{"compound": "Mg4ZrSnO8", "space_group": "P2/m, #10", "system": "(001) plane strained biaxially by +4.5%", "method": "DFT-r2SCAN", "remark": "doubtful", "hole mass (harmonic mean over directions) [m_e]": 1.524}
{"compound": "CsNaSn2Cl6", "space_group": "P4/mmm, #123", "method": "HSE06@PBE", "theoretical band gap [eV]": 1.1}
{"compound": "MgZnSi2O6", "space_group": "R3", "method": "DFT-PBE", "remark": "doubtful", "hole mass (harmonic mean over directions) [m_e]": 2.670}
{"compound": "Ge2V2Te5", "space_group": "P-3m1, #164", "system": "(0001) plane strained biaxially by -1.5%", "method": "DFT-r2SCAN", "magnetic moment [μB/atom]": 0.5}
{"compound": "wurtzite gallium(III) phosphide", "space_group": "P63mc, #186", "method": "B3LYP", "theoretical band gap [eV]": 2.7, "experimental value": "GaP (wurtzite, P63mc): band gap = 2.13 eV (nanostructure, 4 K)"}
{"compound": "CdZn3S3Se", "space_group": "P3m1, #156", "system": "+4.5% biaxial strain in (0001), no Poisson relaxation", "method": "DFT-PBEsol", "mean distance to the nearest neighbour [Å]": 2.419, "shortest distance from S to its first shell of neighbours [Å]": 2.352, "longest distance from S to its first shell of neighbours [Å]": 2.567}
{"compound": "EuAgAs", "space_group": "P63/mmc, #194", "method": "DFT-PBEsol", "volume [Å³/atom]": 22, "experimental value": "volume = 23.86 Å³/atom (diffraction)"}
{"compound": "PbSiC2", "space_group": "P3m1, #156", "method": "DFT-r2SCAN", "remark": "doubtful", "mean electronic relative permittivity": 9.954, "long-wavelength refractive index (mean over directions)": 3.155}
{"compound": "TiNbMo2", "space_group": "Imm2, #44", "system": "-0.8% strain applied along the [100] axis", "method": "DFT-r2SCAN", "longest distance from Ti to its first shell of neighbours [Å]": 3.188, "mean transverse strain [%]": 0.246}
{"compound": "In2GaAl2Sb5", "space_group": "Cm, #8", "system": "(001) plane strained biaxially by -1.5%", "method": "DFT-PBEsol", "electron effective mass [m_e]": 0.04}
{"compound": "Ti3Co3Ge2Si", "space_group": "P-6, #174", "system": "(0001) plane strained biaxially by -2%", "method": "DFT-PBEsol", "lattice constant a [Å]": 5.912, "lattice constant c [Å]": 3.800, "density [g/cm³]": 7.127, "mean distance to the nearest neighbour [Å]": 2.377, "shortest distance from Ti to its first shell of neighbours [Å]": 2.558, "longest distance from Ti to its first shell of neighbours [Å]": 2.654}
{"compound": "beta-manganese(II) pyrovanadate", "space_group": "C2/m, #12", "system": "under uniaxial strain of +3% in the [100] direction, other dimensions fixed", "method": "DFT-r2SCAN", "magnetic moment [μB/atom]": 0.9}
{"compound": "Cs6PAs", "space_group": "P-6m2, #187", "method": "PET-OMat-S (machine-learned potential)", "lowest optical phonon at the zone centre (negative if imaginary) [cm⁻¹]": 31.82}
{"compound": "La2PtSnO6", "space_group": "R-3, #148", "method": "DFT-PBEsol", "volume [Å³/atom]": 14}
{"compound": "In3Al3Sb3PAs2", "space_group": "Cm, #8", "method": "CHGNet 0.3.0 (machine-learned potential)", "remark": "doubtful: it relaxed to a cell whose proportions differ from the given one's by over 8%", "volume [Å³/atom]": 28}
{"compound": "caesium calcium hydride", "space_group": "Pm-3m, #221", "method": "DFT-PBEsol", "volume [Å³/atom]": 19}
{"compound": "Sb2S3", "system": "sheet, -1.6% uniaxial strain along a shortest lattice vector", "method": "BLYP", "electron affinity [eV]": 4.8}
{"compound": "CoIrTi2CuAl5", "space_group": "Pm, #6", "method": "DFT-PBEsol", "density [g/cm³]": 6.548, "mean distance to the nearest neighbour [Å]": 2.539, "lattice constant a [Å]": 6.669, "lattice constant b [Å]": 2.890, "lattice constant c [Å]": 7.229, "β of the conventional cell [°]": 97.02}
{"compound": "W2Ti", "space_group": "Fmmm, #69", "method": "DFT (LDA)", "density of states within about 0.2 eV of the Fermi level [states/eV per atom]": 1.012, "mean Fermi velocity [10⁵ m/s]": 4.499}
{"compound": "alpha-quartz SiO2", "space_group": "P3221", "system": "+0.5% biaxial strain in the (0001) plane", "method": "DFT-PBE", "theoretical smallest direct gap [eV]": 5.909, "experimental value": "unstrained SiO2 (P42/mnm): optical gap = 8.75 eV (single crystal, 290 K, optical absorption threshold)"}
{"compound": "tetragonal lead titanium oxide", "system": "(110) plane strained biaxially by +2%", "method": "DFT-PBE", "lattice constant a [Å]": 3.862, "lattice constant c [Å]": 4.849, "density [g/cm³]": 6.961, "mean distance to the nearest neighbour [Å]": 1.993, "shortest distance from O to its first shell of neighbours [Å]": 1.734, "longest distance from O to its first shell of neighbours [Å]": 2.005, "experimental value": "unstrained PbTiO3 (tetragonal perovskite, P4mm): a = 3.9, c = 4.142 Å (298 K, X-ray powder diffraction), density = 7.97 g/cm³"}
{"compound": "RbMoRuAs2", "space_group": "I-4m2, #119", "system": "+0.8% strain applied along the [110] axis", "method": "DFT-PBE", "volume [Å³/atom]": 24}
{"compound": "calcium titanium oxide", "space_group": "R-3, #148", "method": "PET-OMAD-S+D3(BJ) (machine-learned potential)", "volume [Å³/atom]": 12, "experimental value": "CaTiO3 (Pnma): volume = 11.18 Å³/atom (298 K, diffraction)"}
{"compound": "NiAs-type molybdenum mononitride", "system": "+1.6% biaxial strain in (11-20), no Poisson relaxation", "method": "DFT-PBEsol", "density of states within about 0.2 eV of the Fermi level [states/eV per atom]": 0.492, "mean Fermi velocity [10⁵ m/s]": 6.704, "mean in-plane stress, positive in tension [GPa]": 14.21}
{"compound": "WMoSe4", "system": "sheet", "method": "revPBE", "theoretical band gap [eV]": 1.4}
{"compound": "AgCu7O4", "space_group": "R-3m, #166", "method": "DFT-PBEsol", "shear modulus (Hill average) [GPa]": 4.63, "Young's modulus (Hill average) [GPa]": 13.69, "elastic constant C11 [GPa]": 143.4, "elastic constant C12 [GPa]": 133.2, "elastic constant C13 [GPa]": 113.5}
{"compound": "CuAgGeO3", "space_group": "Pmm2, #25", "method": "MACE-MPA-0 (machine-learned potential)", "formation energy [eV/atom]": -1.0}
{"compound": "Sr2TiTaO6", "space_group": "I4/m, #87", "method": "MACE-MPA-0 (machine-learned potential)", "formation energy [eV/atom]": -3.2}
{"compound": "SnGe3", "space_group": "P-6m2, #187", "system": "(0001) plane strained biaxially by -2%", "method": "DFT-PBEsol", "volume [Å³/atom]": 25}
{"compound": "In3GaN4", "space_group": "Cm, #8", "system": "(100) plane strained biaxially by +2.4%", "method": "SevenNet-l3i5+D3(BJ) (machine-learned potential)", "volume [Å³/atom]": 15}
{"compound": "LaBiGa2O6", "space_group": "P4/mmm", "method": "DFT-PBE", "elastic constant C33 [GPa]": 289.7, "elastic constant C44 [GPa]": 95.19, "Poisson's ratio (Hill average)": 0.274, "longitudinal speed of sound in a polycrystal [km/s]": 6.039, "transverse speed of sound in a polycrystal [km/s]": 3.371, "elastic Debye temperature [K]": 488.7}
{"compound": "half-Heusler MgNiBi", "method": "DFT-PBEsol", "volume [Å³/atom]": 20}